Compound & Symmetry & Functional & Remark & Atomic volume [Å³/atom] & experimental value \\
\hline
ordered In$_{0.75}$Al$_{0.25}$N & Pm, #6 & PBE & - & 14.6 & - \\
Y$_{2}$ScLaO$_{6}$ & Cm, #8 & MACE-MPA-0+D3(BJ) (machine-learned potential) & - & 13.8 & - \\
ordered Mg$_{0.5}$Cd$_{0.5}$ & Amm2, #38 & r2SCAN & - & 20.9 & Mg0.5Cd0.5 (Pmma): volume = 21.31 Å³/atom (diffraction) \\
SnSiO4 & Fmmm & PBEsol & - & 22.9 & - \\
NbWCr₂N₂ & P4/nmm & PBE & - & 11.0 & - \\
Zr$_{4}$SrBa$_{3}$O$_{12}$ & Pm, #6 & rigid-ion Morse (force field) & doubtful & 14.7 & - \\
ordered CdS$_{0.5}$Se$_{0.5}$ & Pmn2$_{1}$, #31 & WC & - & 26.3 & - \\
Si$_{4}$Ge$_{3}$C & P-43m, #215 & LDA & - & 17.4 & - \\
TaGaO$_{4}$ & Cmc2$_{1}$, #36 & PBE & - & 13.0 & - \\
ordered LiI$_{0.5}$Cl$_{0.5}$ & P4/mmm, #123 & PBEsol & - & 21.6 & - \\
rocksalt ZrC & - & PBE & - & 13.1 & volume = 12.98 Å³/atom (298 K, diffraction) \\
WMoNi4 & C2/m & PET-OMat-S (machine-learned potential) & - & 12.3 & - \\
AlNbO4 & Pnc2 & PBEsol & - & 10.1 & - \\
TiZrPb$_{2}$O$_{6}$ & P4mm, #99 & PBE & - & 14.3 & - \\
SnCuNi$_{2}$ & Cmcm, #63 & MACE-MPA-0 (machine-learned potential) & - & 13.3 & SnCuNi2 (Fm-3m): volume = 13.05 Å³/atom (diffraction) \\
Bi2Te3 & R-3m & LDA & - & 33.2 & volume = 33.87 Å³/atom (diffraction) \\
ordered In$_{0.5}$Ga$_{0.5}$P & Pmn2$_{1}$, #31 & PBEsol & - & 22.6 & - \\
NbN & I4$_{1}$md, #109 & MACE-MPA-0+D3(BJ) (machine-learned potential) & - & 10.8 & NbN (Fm-3m): volume = 10.50 Å³/atom (diffraction) \\
MoBaS$_{3}$ & P6$_{3}$/mmc, #194 & PBEsol & - & 21.9 & - \\
NiCoRu & P2$_{1}$/m, #11 & MACE-MPA-0 (machine-learned potential) & - & 12.1 & - \\
ordered CdSe$_{0.4}$Te$_{0.6}$ & I-4m2, #119 & PET-OMAD-S (machine-learned potential) & - & 31.7 & - \\
Mn8Ru4Si3Ge & P-43m & PBEsol & doubtful & 11.9 & - \\
NaSbTeSe & P2/m, #10 & LDA & - & 27.2 & - \\
TiHfMgO$_{5}$ & Amm2, #38 & MACE-MPA-0+D3(BJ) (machine-learned potential) & - & 12.4 & - \\
keatite (SiO$_{2}$) & - & Tersoff (force field) & - & 14.7 & volume = 13.34 Å³/atom (diffraction) \\
half-Heusler SnAuSc & F-43m, #216 & PBEsol & - & 22.1 & volume = 22.04 Å³/atom (diffraction) \\
Al$_{3}$Cu$_{4}$ & C2/m, #12 & PBEsol & - & 12.9 & - \\
Sn$_{2}$ZnNi & P-3m1, #164 & PBEsol & - & 18.7 & - \\
AuCuSb2 & P-3m1 & PET-OMat-S (machine-learned potential) & - & 22.1 & - \\
alpha-GeTe & R3m & MACE-MPA-0 (machine-learned potential) & - & 28.6 & GeTe (Fm-3m): volume = 27.16 Å³/atom (diffraction) \\
Pt$_{3}$W & I4/mmm, #139 & r2SCAN & - & 15.2 & - \\
CuAl2-type NiTa$_{2}$ & - & PBE & - & 15.8 & volume = 15.69 Å³/atom (diffraction) \\